Q: What does DFT (PBEsol) give for SiC2As4 (space group Pn-3m, no. 224) (remark: without LO-TO splitting)?
A: The highest-frequency Γ mode without LO–TO splitting is 1016 1/cm.

Q: What does DFT (r2SCAN) give for Rb2MoOBr5 (space group I4mm, no. 107) (in the unit cell of Cs2MoOBr5) (remark: without LO-TO splitting)?
A: The highest-frequency Γ mode without LO–TO splitting is 980 1/cm.

Q: What does DFT (PBEsol) give for ordered Ga0.875Al0.125 (space group P-6m2, no. 187) (remark: without LO-TO splitting)?
A: The highest-frequency Γ mode without LO–TO splitting is 190 1/cm.

Task: estimate the PET-OMat-S (machine-learned potential) result for Hg3HfTi2N6 (space group C2/m, no. 12) (remark: without LO-TO splitting).
Answer: highest-frequency Γ mode without LO–TO splitting 694 1/cm

Q: What does PBEsol+D3(BJ) give for wurtzite InSb (space group P63mc) (+4.5% shear strain between [0001] and [1-100]) (remark: doubtful: differences from other cells or methods may come from unequal k-meshes, smearings or other settings; without LO-TO splitting)?
A: The highest-frequency Γ mode without LO–TO splitting is 183 1/cm.
As measured, unstrained InSb (zinc blende, F-43m) has a highest zone-centre phonon of 180 cm⁻¹ (Raman spectroscopy).

Task: estimate the HISS result for ScHf2Ir3 (space group P4/mmm, no. 123) (remark: without LO-TO splitting).
Answer: highest-frequency Γ mode without LO–TO splitting 299 1/cm

Q: What does DFT (r2SCAN) give for NiSnF6 (space group R-3, no. 148) (at 10 gigapascals) (remark: without LO-TO splitting)?
A: The highest-frequency Γ mode without LO–TO splitting is 636 1/cm.

Task: estimate the DFT (r2SCAN) result for Mg2HgZn2S5 (space group I-4m2, no. 119) (at 1.5 gigapascals) (remark: without LO-TO splitting).
Answer: highest-frequency Γ mode without LO–TO splitting 404 1/cm

Q: What does DFT (r2SCAN) give for Fe6AlGaSi4 (space group I4/mmm, no. 139) (remark: without LO-TO splitting)?
A: The highest-frequency Γ mode without LO–TO splitting is 454 1/cm.

Task: estimate the PET-MAD-S 1.6 (machine-learned potential) result for MoIr (space group P4/mmm) (remark: without LO-TO splitting).
Answer: highest-frequency Γ mode without LO–TO splitting 162 1/cm

Q: What does DFT (LDA) give for CuGa2AsSe2 (space group I-4m2, no. 119) (remark: without LO-TO splitting)?
A: The highest-frequency Γ mode without LO–TO splitting is 277 1/cm.

Q: What does DFT (PBEsol) give for NbTi3Sb2P2 (space group P3m1, no. 156) (uniaxially strained by +3% along [0001], zero transverse strain) (remark: without LO-TO splitting)?
A: The highest-frequency Γ mode without LO–TO splitting is 416 1/cm.

Task: estimate the MACE-MPA-0 (machine-learned potential) result for WSiC2 (space group Pmn21) (remark: without LO-TO splitting).
Answer: highest-frequency Γ mode without LO–TO splitting 669 1/cm

Q: What does MACE-MPA-0+D3(BJ) (machine-learned potential) give for ScInAl2N4 (space group P2/m, no. 10) (remark: without LO-TO splitting)?
A: The highest-frequency Γ mode without LO–TO splitting is 633 1/cm.

Q: What does DFT (r2SCAN) give for Ruddlesden-Popper distrontium titanate (space group I4/mmm, no. 139) (+1.5% [100]/[001] shear strain) (remark: without LO-TO splitting)?
A: The highest-frequency Γ mode without LO–TO splitting is 565 1/cm.
Measurements on unstrained Sr2TiO4 (I4/mmm) find a highest zone-centre phonon of 578 cm⁻¹ (powder, Raman).

Q: What does DFT (r2SCAN) give for AgAlSe2 (silver aluminum diselenide) (space group P-4m2, no. 115) (remark: without LO-TO splitting)?
A: The highest-frequency Γ mode without LO–TO splitting is 395 1/cm.

Task: estimate the DFT (r2SCAN) result for NbCoGa2 (space group P4/mmm) (remark: without LO-TO splitting).
Answer: highest-frequency Γ mode without LO–TO splitting 253 1/cm

Q: What does DFT (r2SCAN) give for ordered Sn0.5Ge2.5C (space group Cmm2, no. 35) (remark: without LO-TO splitting)?
A: The highest-frequency Γ mode without LO–TO splitting is 549 1/cm.

Q: What does HSEsol give for Nb2Ni (space group Fmmm) (remark: without LO-TO splitting)?
A: The highest-frequency Γ mode without LO–TO splitting is 238 1/cm.

Q: What does HISS+SOC give for TlCdRhCl6 (space group P312, no. 149) (remark: without LO-TO splitting)?
A: The highest-frequency Γ mode without LO–TO splitting is 325 1/cm.

Q: What does DFT (PBEsol) give for InAlSb2 (space group P-4m2) (-0.8% biaxial strain in the (001) plane) (remark: without LO-TO splitting)?
A: The highest-frequency Γ mode without LO–TO splitting is 321 1/cm.

Task: estimate the DFT (PBEsol) result for ordered Mg0.5Zn0.5Te (space group P-4m2, no. 115) (ε_biax = +1% in the (100) plane) (remark: without LO-TO splitting).
Answer: highest-frequency Γ mode without LO–TO splitting 272 1/cm

Q: What does rVV10 give for α-elemental nitrogen (space group Pa-3, no. 205) (at 2 gigapascals) (remark: without LO-TO splitting)?
A: The highest-frequency Γ mode without LO–TO splitting is 2328 1/cm.
As measured, N2 (Pa-3) at ambient pressure has a highest zone-centre phonon of 2328 cm⁻¹ (Raman).

Task: estimate the optPBE-vdW result for Ta2O5 (tantalum(V) oxide) (space group Pmmn, no. 59) (remark: without LO-TO splitting).
Answer: highest-frequency Γ mode without LO–TO splitting 975 1/cm